Compound  Symmetry  System  Theory  Calculated VBM–CBM gap [eV]  experiment
GaB$_{3}$N$_{4}$  Imm2, orthorhombic  external pressure of 3 GPa  LAK  1.62  -
KNbO3  P4mm  -  GGA-PBE  1.56  -
Li3Ag  Fm-3m  +2.4% biaxial strain in the (001) plane  LDA  0.00  -
15R-SiC  R3m  +1% biaxial strain in the (0001) plane  GGA-PBEsol  1.81  unstrained SiC (15R, R3m): band gap 2.9 eV (300 K)
ScInO$_{3}$  R3c, rhombohedral  -  HSE03  3.97  -
GaY$_{5}$N$_{6}$  Amm2, orthorhombic  -  HSE06@PBE  1.63  -
PbSiO$_{4}$  I$\bar{4}$, tetragonal  -  HSE06@PBE  3.42  -
Co2NiSi6  Immm  -  RPBE  0.00  -
SnSe  -  freestanding sheet, in-plane ε$_{xx}$ = ε$_{yy}$ = +1.5%  HSE06  1.29  -
SrH$_{4}$O$_{3}$  Pmc2$_{1}$, orthorhombic  under biaxial strain of -1.6% in the (100) plane  PBE+D3(BJ)  4.45  -
ordered Zr$_{0.5}$Ti$_{0.5}$S$_{2}$  P$\bar{4}$m2, tetragonal  -  GGA-PBE  0.26  -
In3PAs2  I-4m2  -  PBE0  0.94  In3PAs2 (alloy, F-43m): band gap 0.7 eV (0 K, transmission edge and photoluminescence)
AlB$_{2}$N$_{3}$  P6$_{3}$/mmc, hexagonal  external pressure of 1.5 GPa  PBE0@PBE  4.36  -
HgZnSTe  P3m1, trigonal  external pressure of 1.5 GPa  vdW-DF  0.00  -
SrZrO$_{3}$  Imma, orthorhombic  -  SCAN  4.06  -
YHg  R-3m  -  r²SCAN  0.00  -